Simulation summary

GaIrCaBa in R3m
functional: PET-OMAD-S (machine-learned potential)
elastic stiffness constant C44: 13.74 GPa
ν (Hill average): 0.339
longitudinal sound velocity vl (polycrystalline): 3.357 km/s
transverse elastic wave velocity in the polycrystal: 1.655 km/s
Debye temperature ΘD from the average sound velocity: 175.5 K

Mg3CdCu2 in P4/mmm
functional: PET-OMAD-S (machine-learned potential)
elastic stiffness constant C44: 52.00 GPa
ν (Hill average): 0.292

Ta3GaC2 in P63/mmc
functional: PET-OMAD-S (machine-learned potential)
elastic stiffness constant C44: 149.8 GPa
ν (Hill average): 0.276
longitudinal sound velocity vl (polycrystalline): 5.162 km/s
transverse elastic wave velocity in the polycrystal: 2.871 km/s
Debye temperature ΘD from the average sound velocity: 405.0 K

Sn2CdPb2S5 in R-3m
functional: PET-MAD-S 1.6 (machine-learned potential)
elastic stiffness constant C44: 24.72 GPa
ν (Hill average): 0.358
longitudinal sound velocity vl (polycrystalline): 3.663 km/s
transverse elastic wave velocity in the polycrystal: 1.721 km/s
Debye temperature ΘD from the average sound velocity: 198.4 K

half-Heusler IrTaGe
functional: PBEsol
elastic stiffness constant C44: 101.2 GPa
ν (Hill average): 0.334
longitudinal sound velocity vl (polycrystalline): 4.821 km/s
transverse elastic wave velocity in the polycrystal: 2.410 km/s
Debye temperature ΘD from the average sound velocity: 309.2 K

Ti5S4 in I4/m
functional: PET-OMat-S (machine-learned potential)
elastic stiffness constant C44: 61.00 GPa
ν (Hill average): 0.269
longitudinal sound velocity vl (polycrystalline): 6.436 km/s
transverse elastic wave velocity in the polycrystal: 3.620 km/s
Debye temperature ΘD from the average sound velocity: 470.3 K

CaCsP in P4/nmm
functional: PET-OMat-S (machine-learned potential)
elastic stiffness constant C44: 7.03 GPa
ν (Hill average): 0.270
longitudinal sound velocity vl (polycrystalline): 3.378 km/s
transverse elastic wave velocity in the polycrystal: 1.896 km/s
Debye temperature ΘD from the average sound velocity: 191.2 K

NbTaHf in P3m1
functional: PET-OMat-S (machine-learned potential)
elastic stiffness constant C44: 43.68 GPa
ν (Hill average): 0.366
longitudinal sound velocity vl (polycrystalline): 3.894 km/s
transverse elastic wave velocity in the polycrystal: 1.789 km/s
Debye temperature ΘD from the average sound velocity: 223.0 K
experiment: NbTaHf (alloy, Im-3m): Debye temperature 189 K (calorimetric, relaxation calorimetry)

Ni2PtCo3 in P3m1
functional: PET-OMat-S (machine-learned potential)
elastic stiffness constant C44: 83.98 GPa
ν (Hill average): 0.276
longitudinal sound velocity vl (polycrystalline): 5.365 km/s
transverse elastic wave velocity in the polycrystal: 2.986 km/s
Debye temperature ΘD from the average sound velocity: 433.5 K

Ba5Bi2O2 in P4/mmm
functional: HISS+SOC
elastic stiffness constant C44: 18.09 GPa
ν (Hill average): 0.314

TaMo8 in I4/mmm
functional: EAM (force field)
elastic stiffness constant C44: 110.6 GPa
ν (Hill average): 0.302
longitudinal sound velocity vl (polycrystalline): 6.091 km/s
transverse elastic wave velocity in the polycrystal: 3.243 km/s
Debye temperature ΘD from the average sound velocity: 429.6 K

IrTa3Zr2 in R-3m
functional: MACE-MPA-0 (machine-learned potential)
elastic stiffness constant C44: 60.24 GPa
ν (Hill average): 0.327
longitudinal sound velocity vl (polycrystalline): 4.268 km/s
transverse elastic wave velocity in the polycrystal: 2.162 km/s
Debye temperature ΘD from the average sound velocity: 269.3 K

NbTiHfN3 in I4mm
functional: SevenNet-0 (machine-learned potential)
elastic stiffness constant C44: 77.67 GPa
ν (Hill average): 0.347
longitudinal sound velocity vl (polycrystalline): 6.963 km/s
transverse elastic wave velocity in the polycrystal: 3.368 km/s
Debye temperature ΘD from the average sound velocity: 507.4 K

ZnAlAsS in R3m
functional: PET-OMat-S (machine-learned potential)
elastic stiffness constant C44: 32.41 GPa
ν (Hill average): 0.265
longitudinal sound velocity vl (polycrystalline): 5.461 km/s
transverse elastic wave velocity in the polycrystal: 3.088 km/s
Debye temperature ΘD from the average sound velocity: 365.1 K

SnPb2S2Te in P-3m1
functional: PET-OMAD-S (machine-learned potential)
elastic stiffness constant C44: 45.76 GPa
ν (Hill average): 0.282
longitudinal sound velocity vl (polycrystalline): 3.429 km/s
transverse elastic wave velocity in the polycrystal: 1.890 km/s
Debye temperature ΘD from the average sound velocity: 208.1 K

BSi2As in I-42d
functional: PBEsol
elastic stiffness constant C44: 102.8 GPa
ν (Hill average): 0.198
Vickers hardness predicted by an empirical model: 12.72 GPa
longitudinal sound velocity vl (polycrystalline): 7.824 km/s
transverse elastic wave velocity in the polycrystal: 4.800 km/s
Debye temperature ΘD from the average sound velocity: 624.5 K

BaMn2PAs in I4mm
functional: SevenNet-0 (machine-learned potential)
elastic stiffness constant C44: 31.10 GPa
ν (Hill average): 0.277
longitudinal sound velocity vl (polycrystalline): 4.060 km/s
transverse elastic wave velocity in the polycrystal: 2.253 km/s
Debye temperature ΘD from the average sound velocity: 277.1 K

GaInBP3 in P63mc
functional: PBEsol
elastic stiffness constant C44: 39.21 GPa
ν (Hill average): 0.284
Vickers hardness predicted by an empirical model: 6.534 GPa
longitudinal sound velocity vl (polycrystalline): 5.798 km/s
transverse elastic wave velocity in the polycrystal: 3.185 km/s
Debye temperature ΘD from the average sound velocity: 398.2 K

CuIrScMg in F-43m
functional: PBEsol
elastic stiffness constant C44: 68.64 GPa
ν (Hill average): 0.351
longitudinal sound velocity vl (polycrystalline): 4.578 km/s
transverse elastic wave velocity in the polycrystal: 2.191 km/s
Debye temperature ΘD from the average sound velocity: 293.4 K

Ga3Y in Pm-3m
functional: PBEsol
elastic stiffness constant C44: 44.80 GPa
ν (Hill average): 0.259
longitudinal sound velocity vl (polycrystalline): 4.499 km/s
transverse elastic wave velocity in the polycrystal: 2.566 km/s
Debye temperature ΘD from the average sound velocity: 320.5 K

Fe4RuHf in F-43m
functional: HSE06
elastic stiffness constant C44: 88.04 GPa
max. atomic spin moment ms: 3.052 μ_B
ν (Hill average): 0.274
longitudinal sound velocity vl (polycrystalline): 5.418 km/s
transverse elastic wave velocity in the polycrystal: 3.024 km/s
Debye temperature ΘD from the average sound velocity: 415.0 K

AgAu6 in P4/mmm
functional: SevenNet-l3i5 (machine-learned potential)
elastic stiffness constant C44: 27.13 GPa
ν (Hill average): 0.420
longitudinal sound velocity vl (polycrystalline): 2.981 km/s
transverse elastic wave velocity in the polycrystal: 1.110 km/s
Debye temperature ΘD from the average sound velocity: 139.0 K

IrCu2 in P-62m
functional: MACE-MPA-0 (machine-learned potential)
elastic stiffness constant C44: 10.22 GPa
ν (Hill average): 0.432

LaSc2Si6 in P6/mmm
functional: PET-OMat-S (machine-learned potential)
elastic stiffness constant C44: 41.66 GPa
ν (Hill average): 0.413
longitudinal sound velocity vl (polycrystalline): 5.068 km/s
transverse elastic wave velocity in the polycrystal: 1.954 km/s
Debye temperature ΘD from the average sound velocity: 248.7 K